trigonal ZrSiC2 (space group P3m1, trigonal) (-1.5% biaxial strain in the (0001) plane) was studied in r2SCAN, where its volume equals 13.1 Å³/atom. Within PBEsol, orthorhombic MgAg2TeSe4 (space group Imma, orthorhombic) (+1% biaxial strain in the (010) plane) is found to have a volume of 21.8 Å³/atom. Within HSE06+D3, ZrPtSSe3 (space group Cm) is found to have a volume of 22.8 Å³/atom. Within PET-OMat-S (machine-learned potential), orthorhombic Mg3MnO4 (space group Pmmm, orthorhombic) (-0.8% biaxial strain in the (010) plane) is found to have a volume of 10.0 Å³/atom. Within PET-OMAD-S+D3(BJ) (machine-learned potential), V2Se3SH2 (space group R3m) (remark: doubtful: it relaxed to a cell whose proportions differ from the given one's by over 8%) is found to have a volume of 13.1 Å³/atom. triclinic Cu4Hg2SiGeS4Se4 (space group P1, triclinic) was studied in HSE06, where its volume equals 21.4 Å³/atom. Pd2Ga (space group C2/m) was studied in BEEF-vdW, where its volume equals 15.5 Å³/atom. When Pd2Ga (Pnma) is measured, the volume is 14.43 Å³/atom (295 K, diffraction). orthorhombic BaLi4P2 (space group Cmmm, orthorhombic) was studied in rev-vdW-DF2, where its volume equals 20.7 Å³/atom. Within PBEsol, cubic Zr4Cu3Ni5Sn4 (space group P-43m, cubic) is found to have a volume of 15.4 Å³/atom. Within PET-OMat-S (machine-learned potential), trigonal VPbGe (space group P3112, trigonal) is found to have a volume of 19.5 Å³/atom. Ti6CoPt (space group I4/mmm) (-2% biaxial strain in the (001) plane) was studied in r2SCAN, where its volume equals 15.4 Å³/atom. Within rev-vdW-DF2, trigonal SiSe2 (space group P-3m1, trigonal) is found to have a volume of 21.6 Å³/atom. Measurements on SiSe2 (Ibam) find a volume of 28.28 Å³/atom (diffraction). Hf4Ti2SiGe3 (space group Amm2) (+2.4% uniaxial strain along [100]) was studied in MACE-MPA-0 (machine-learned potential), where its volume equals 17.9 Å³/atom. Within GFN1-xTB (tight binding), CuAu-ordered Ga2PAs (space group P-4m2, tetragonal) (-1% biaxial strain in the (001) plane) is found to have a volume of 22.9 Å³/atom. tetragonal Mg5S4Te (space group I-4, tetragonal) was studied in r2SCAN, where its volume equals 24.4 Å³/atom. orthorhombic CdMg4SeTe4 (space group Imm2, orthorhombic) was studied in PBEsol, where its volume equals 32.1 Å³/atom.